Task: estimate the DFT (PBEsol) result for trigonal Pb2MgSe3 (space group P-3m1) (+2.4% (0001) biaxial strain).
Answer: electron effective mass 0.12 electron masses

Task: estimate the hybrid DFT (HSE06) result for In3Ga2P5 (space group Imm2).
Answer: calculated smallest direct gap 1.737 eV

Task: estimate the optB88-vdW result for tetragonal SrBa2SiO5 (space group I4/mcm).
Answer: electron effective mass 1.22 electron masses

Task: estimate the DFT (r2SCAN) result for rhombohedral SbInSe2 (space group R-3m).
Answer: volume 27 Å³ per atom

Q: What does r2SCAN+rVV10 give for tetragonal AlCoGe (space group P4/nmm)?
A: The volume is 14 Å³ per atom.

Q: What does DFT-LDA give for alpha-cristobalite GeO2 (space group P41212)?
A: The volume is 14 Å³ per atom.
When GeO2 (P42/mnm) is measured, the volume is 9.20 Å³/atom (diffraction).

Task: estimate the DFT (PBEsol) result for tetragonal WP (space group I41md).
Answer: formation energy -0.5 eV per atom

Task: estimate the HISS result for monoclinic ordered Zn0.5Cd0.5P2 (space group Pc) (+3% shear, axes [010] and [001]).
Answer: calculated band gap 2.4 eV

Task: estimate the DFT (PBEsol) result for Mg2Hg2Se3Te (space group P3m1).
Answer: volume 29 Å³ per atom

Q: What does DFT (r2SCAN) give for rhombohedral In6Au2AgNi3 (space group R-3)?
A: The density is 9.591 g/cm³, the mean distance to the nearest neighbour is 2.623 Å, the lattice constant a is 7.233 Å, the lattice constant c is 15.67 Å, the mean distance from Au to its 8 nearest neighbours is 2.791 Å and the mean distance from Ag to its 8 nearest neighbours is 2.797 Å.

Q: What does DFT (r2SCAN) give for tetragonal CuKCs4O2Te (space group P4/mmm)?
A: The lowest optical phonon at the zone centre (negative if imaginary) is 21.76 cm⁻¹.

Task: estimate the vdW-DF result for rhombohedral ordered Mg0.2Hg0.4Zn0.4S (space group R3m).
Answer: hole mass (harmonic mean over directions) 0.332 m_e